First-principles data

According to DFT-r2SCAN, brownmillerite Sr2Fe2O5 [Pbcm] (-0.8% strain applied along the [010] axis) has a magnetic moment of 1.05 μB/atom.
At the BEEF-vdW level, Na2CoSe2 [Ibam] (↑↑ spin arrangement) shows a magnetic moment of 0.59 μB/atom.
According to DFT-PBEsol, CoPd2 [Immm] (+0.75% (001) biaxial strain) has a magnetic moment of 0.88 μB/atom.
At the DFT-HSE06 level, CrFe3S6 [R-3] shows a magnetic moment of 0.00 μB/atom.
At the WC level, L12 Fe3Ge (+1% strain applied along the [001] axis) shows a magnetic moment of 1.55 μB/atom. In experiments on unstrained Fe3Ge (cubic L1_2 (ε1), Pm-3m), the saturation moment per atom is 1.65 μB (0 K).
At the DFT-r2SCAN level, VSnO4 [Pmn2_1] shows a magnetic moment of 0.17 μB/atom.
At the DFT-r2SCAN level, CaTi2O4-type ferroferric oxide (remark: not the ground state) shows a magnetic moment of 2.00 μB/atom. In experiments on Fe3O4 (Fd-3m), the saturation moment per atom is 0.586 μB (approximate).
At the rMS-RPBEl level, DyPtSb [I-4m2] (+2% strain applied along the [001] axis) shows a magnetic moment of 0.00 μB/atom.
According to MS0, Mg2MnIBr5 [Cm] (spins ferromagnetic) has a magnetic moment of 0.56 μB/atom.
At the MS1 level, Co4PtAl3 [P4mm] shows a magnetic moment of 0.71 μB/atom.
At the HISS level, TaCo2Ni [I-4m2] (applied [100]–[001] shear of +3%) shows a magnetic moment of 0.68 μB/atom.
According to DFT-PBEsol, CoPt2Cu2Al [Fmm2] (6 GPa) has a magnetic moment of 0.18 μB/atom.
At the DFT-PBEsol level, K2MnBr4 [I4/mmm] (at the lattice parameters of Rb2MnBr4) shows a magnetic moment of 0.71 μB/atom.
At the DFT-HSE06 level, Fe3CoNi8 [Cmmm] shows a magnetic moment of 1.48 μB/atom.
At the r2SCAN+rVV10 level, Mn2Fe3Pt2Ni [Pmm2] (remark: not the ground state) shows a magnetic moment of 2.34 μB/atom.
At the DFT-r2SCAN level, monoclinic bismuth manganite [C2/c] (antiferromagnetic order between adjacent (100) planes) shows a magnetic moment of 0.20 μB/atom. In the lab, BiMnO3 (monoclinic distorted perovskite, C2/c) shows a saturation moment per atom of 0.784 μB (magnetization).
According to PBEsol+SOC, diiron phosphide (Fe2P) [I4/mcm] has a magnetic moment of 0.94 μB/atom. In experiments on Fe2P (hexagonal, P-62m), the saturation moment per atom is 0.98 μB.
According to DFT-PBEsol, manganese monogermanide (MnGe) [P2_13] has a magnetic moment of 0.93 μB/atom. As measured, it has a saturation moment per atom of 0.95 μB (B20, in a saturating field, 5 K, approximate; field-induced technical saturation above about 13 T, helimagnet, magnetization curves).
At the r2SCAN+rVV10 level, MnNi5Cu6 [Immm] (9 GPa) shows a magnetic moment of 0.48 μB/atom.
According to LDA+U, K2MnF5 [P4/mmm] (remark: not the ground state) has a magnetic moment of 0.50 μB/atom.
At the DFT-r2SCAN level, Ir3Co4 [R3m] (-2% strain applied along the [1-100] axis) shows a magnetic moment of 1.17 μB/atom.
According to SOGGA, Co3Cu8 [C2/m] has a magnetic moment of 0.42 μB/atom.
According to LAK, PbMoF6 [P312] has a magnetic moment of 0.25 μB/atom.
At the HSE03 level, Co3Pd2Ni3 [P3m1] shows a magnetic moment of 1.07 μB/atom.
According to PBEsol+SOC, MnNiAl2 [P4/mmm] has a magnetic moment of 0.55 μB/atom. In experiments on Ni0.5Mn0.5Al (alloy, Pm-3m), the saturation moment per atom is 0.385 μB (4 K, vibrating sample magnetometry).
At the PBEsol+SOC level, FeCoNi4 [C2/m] shows a magnetic moment of 1.10 μB/atom.
According to DFT-HSE06, Cu2Cr3TaS8 [R-3m] (up-up-down spin configuration) has a magnetic moment of 0.21 μB/atom.
At the revTPSS level, Fe2KSe2 [I4/mmm] shows a magnetic moment of 1.19 μB/atom.
At the DFT-PBEsol level, YCr2AlO6 [R3] (ordered R3 structure with 12% unlike-atom pairs) (remark: not the ground state) shows a magnetic moment of 0.60 μB/atom.
According to DFT-HSE06, Na2OsRuF12 [C2] has a magnetic moment of 0.38 μB/atom.
According to DFT-PBEsol, Mn2Fe3Ga3 [Pmmm] has a magnetic moment of 1.39 μB/atom.
According to DFT-HSE06, Sr2HfMoO6 [Fm-3m] (on the lattice of Ba2HfMoO6) has a magnetic moment of 0.20 μB/atom.